Computed values

r2SCAN run on GaSb, 2 GPa finished: volume = 27.8 A^3/atom
LDA run on PF4Cl (P4/nmm) finished: electron effective mass = 0.65 mₑ
PBEsol run on SnTaBa2O6 (P4/mmm) finished: C44 = 69.79 GPa
CHGNet 0.3.0 (machine-learned potential) run on CuH (P63mc) finished: volume = 8.1 A^3/atom [measured: volume 8.36 Å³/atom (diffraction)]
PBE+rVV10L run on 4H-Ge, under biaxial strain of +2.25% in the (0001) plane (remark: without LO-TO splitting) finished: highest Γ-point phonon frequency = 261 cm-1 [measured: unstrained Ge (diamond cubic, Fd-3m): highest zone-centre phonon 300.5 cm⁻¹ (300 K, micro-Raman spectroscopy)]
PET-MAD-S 1.6 (machine-learned potential) run on ordered KPbP0.5Sb0.5 (P3m1) finished: bulk elastic modulus = 24 GPa
rSCAN run on Pt3Cd3Ge2 (Pmm2) (remark: doubtful) finished: electronic DOS in a window of about ±0.2 eV centered on the Fermi energy = 0.279 states/eV per atom
PBE run on Al3NPAs (P3m1), -1.5% uniaxial strain along [0001] finished: ⟨ε⊥⟩ = 0.434 %